Simulation summary

* PtNi7Ge7Si [No. 8], (001) plane strained biaxially by -1.6%: PBEsol volume 13.2 Å³/atom
* nevskite (bismuth monoselenide): GFN1-xTB (tight binding) volume 26.7 Å³/atom; vs measured: BiSe (Fm-3m): volume 26.87 Å³/atom (diffraction)
* ordered Al0.5Ga0.5As [No. 115], (001) plane strained biaxially by -1.6%: PET-OMat-S (machine-learned potential) energy relative to the unstrained cell 4.083 meV/atom, mean in-plane stress, positive in tension -1.759 GPa
* HfVTe4, 2D slab: PBE (remark: doubtful: it includes the strain energy of another functional's geometry) formation energy -0.52 eV/atom